DFT results

At the SevenNet-0 (machine-learned potential) level, CaCdZnSb2 (calcium cadmium zinc antimonide) (P3m1) shows a volume of 28 Å3/atom. At the PET-OMat-S (machine-learned potential) level, TiNb2MoN4 (P2/m) shows a B_0 of 292 GPa. At the PET-MAD-S 1.6+D3(BJ) (machine-learned potential) level, MoWS4 (molybdenum tungsten sulfide) (P-6m2) (-1% biaxial strain in the (0001) plane) shows a softest optical mode frequency at q = 0 (negative if unstable) of 28.42 1/cm. At the PBE+D3(BJ) level, SbNbS4 (P-6m2) (+2% biaxial strain in the (0001) plane) (remark: without LO-TO splitting) shows a highest phonon wavenumber at q = 0 (without LO–TO splitting) of 361 1/cm. According to DFT-PBEsol, LiInTe2 (Imma) has a G_H of 15.31 GPa, a Hill Young's modulus E_H of 40.72 GPa, an E − E(R-3m ordering) of 18.80 meV atom⁻¹, a ν_VRH of 0.330, a longitudinal sound velocity v_l (polycrystalline) of 3.174 km/s and a transverse acoustic velocity v_T in polycrystalline form of 1.601 km/s. According to DFT-PBE, GaAlO3 (gallium aluminum oxide) (R-3) has a calculated direct band gap of 3.787 eV. In experiments on GaAlO3 (alloy, R-3c), the band gap is 6.45 eV (film, XPS energy-loss onset). According to DFT-HSE06, La2TiGaO6 (P4/mmm) (at 5 GPa) has a calculated bandgap of 0.0 eV. At the DFT-PBEsol level, LiAuPbN2 (lithium gold lead nitride) (P-4m2) shows a volume of 15 Å3/atom. At the PET-OMat-S (machine-learned potential) level, Ni3N (nickel nitride) (P6_322) (-2% biaxial strain in the (0001) plane) shows an E_strain of 6.403 meV atom⁻¹ and a half-trace of the in-plane stress tensor (compression negative) of -5.355 GPa. At the LAK level, V2SeS (Imm2) (remark: doubtful: it includes the strain energy of another functional's geometry) shows a formation energy from the elements of -0.6 eV per atom. At the MS2 level, ZnO (F-43m) (+3% uniaxial strain along [111]) (remark: without LO-TO splitting) shows a highest phonon wavenumber at q = 0 (without LO–TO splitting) of 381 1/cm. Experiment gives ZnO (P63mc) a highest zone-centre phonon of 552 cm⁻¹ (the silent B1 mode, at 10 K, by inelastic neutron scattering, on a single crystal). According to DFT-PBE, CuGaPCl (I212121) (-1% biaxial strain in the (001) plane) has a lattice parameter a of 5.593 Å, a b of 5.731 Å, a c lattice constant of 10.79 Å, a density of 3.833 g/cm³, a mean nearest-neighbour distance of 2.318 Å and a shortest P nearest-neighbour distance of 2.213 Å.